[DFT-PBEsol] K2PtBr6 (P4/mnc): average high-frequency dielectric constant = 4.652, n∞ (orientational average) = 2.157
[rVV10] C14H6Br2O2 (P-1), P = 4 GPa (remark: doubtful): electron band mass = 2.11 m₀
[r2SCAN+D3(BJ)] SrTe3 (P-421m): theoretical direct band gap = 1.157 eV
[DFT-PBEsol] Zr4HfSiN2 (P-6m2), +1.2% biaxial strain parallel to (0001): V/N = 16 A^3/atom
[optB86b-vdW] Pb2VO4 (I4/mmm), with the lattice vectors of Ba2VO4: magnetic moment per atom = 0.1 Bohr magnetons per atom
[r2SCAN+D3(BJ)] Bi2Sb2STe5 (R3m), -1% uniaxial strain along [11-20]: electron band mass = 0.25 m₀
[DFT (r2SCAN)] SrLiAs (P63/mmc): V/N = 24 A^3/atom [experiment: SrLiAs (Pnma): volume = 23.13 Å³/atom (295 K, diffraction)]
[hybrid DFT (HSE06)] ScRhGa (Pnma): electronic density of states near the Fermi level (within about 0.4 eV) = 0.492 states/eV per atom
[r2SCAN+D3(BJ)] C12Br8N4S2 (C2/m): V/N = 19 A^3/atom
[PBEsol+DMFT] Ti2MnFeIr2Al2 (P-4m2), with the lattice vectors of Hf2MnFeIr2Al2: largest lasting magnetic moment of any d shell in the paramagnetic regime = 1.502 μ_B, largest instantaneous d-shell magnetic moment = 2.354 μ_B, quasiparticle mass renormalization = 2.086
[vdW-DF-cx] Cu2HgSnSSe3 (Cm): V/N = 24 A^3/atom
[PBEsol+DMFT] CoNiAs (F-43m): largest lasting magnetic moment of any d shell in the paramagnetic regime = 0.226 μ_B, largest instantaneous d-shell magnetic moment = 1.428 μ_B, quasiparticle mass renormalization = 1.430